Within GGA-PBE, Cd4 S5 Te1 Zn2 (P3m1, No. 156) (under 1 GPa pressure) is found to have a relative volume change of -1.799 %.
Ca1 O6 Pb1 Ti2 (Pmm2, No. 25) was studied in MACE-MPA-0 (machine-learned potential) (remark: doubtful: it relaxed to a cell whose proportions differ from the given one's by over 8%), where its bulk modulus equals 78 GPa.
Within GFN1-xTB (tight binding), PbGe9 (Cm) is found to have an atomic volume of 25.7 Å³/atom.
Within GGA-PBE, NbW3S6Se2 (P3m1) is found to have a calculated band gap of 0.00 eV.
Within PBE0, Hf4SSe6Te (Pm) (-1.2% biaxial strain in the (001) plane) (remark: doubtful: the run may have ended in a false, metastable or unconverged electronic or spin state) is found to have a calculated band gap of 0.00 eV.
N7 V6 Zr1 (R-3, No. 148) was studied in r²SCAN, where its atomic volume equals 9.2 Å³/atom.
γ-aluminum hydride ((010) biaxial strain, ε = -1.5%) was studied in GGA-PBEsol, where its calculated minimum direct band gap equals 3.267 eV. In experiments on unstrained AlH3 (R-3c), the optical gap is 3.72 eV (powder, UV-vis diffuse reflectance absorption edge).
In7 N8 Sc1 (C2/m, No. 12) (under uniaxial strain of -2% in the [001] direction) was studied in PET-OMat-S (machine-learned potential), where its atomic volume equals 12.8 Å³/atom.
Within SevenNet-l3i5 (machine-learned potential), Zr5AgSn3 (P63/mcm) is found to have a formation enthalpy of -0.49 eV/atom.
Hf1 N2 Ru1 (P4/mmm, No. 123) was studied in rSCAN, where its density of electronic states g(E) within roughly 0.2 eV on either side of the Fermi level equals 0.489 states/eV per atom, its mean Fermi velocity ⟨vF⟩ equals 3.764 10⁵ m/s, its spin polarisation near the Fermi level equals -49.57 % and its highest spin moment of any atom equals 0.429 μ_B.
Co1 Si1 V1 (F-43m, No. 216) ((001) biaxial strain, ε = -3%) was studied in r²SCAN, where its hole effective mass (harmonic mean over directions) equals 0.650 m_0.
Co5 Nb1 Ta2 Ti2 (P4/mmm, No. 123) ((110) biaxial strain, ε = -1.5%) was studied in GGA-PBE, where its density of electronic states g(E) within roughly 0.2 eV on either side of the Fermi level equals 1.236 states/eV per atom and its direction-averaged in-plane stress σip (positive for tension) equals -2.963 GPa.
Within GFN1-xTB (tight binding), Al4P3As (R3m) (+4.5% shear strain between [0001] and [11-20]) is found to have a total energy per atom referenced to zero strain of 4.137 meV atom⁻¹ and a shear stress of 1.368 GPa.
Al2 Ca1 Hf1 O6 (Imm2, No. 44) was studied in SevenNet-0 (machine-learned potential), where its atomic volume equals 10.2 Å³/atom.
MnFeCo2Ni4 (P-4m2) (on the lattice of MnFeNi4Pt2) was studied in RPBE, where its calculated band gap equals 0.00 eV.
Within GGA-PBE, hafnium nitride (P6_3/mmc, No. 194) is found to have an atomic volume of 11.8 Å³/atom. As measured, HfN (Fm-3m) has a volume of 11.53 Å³/atom (diffraction).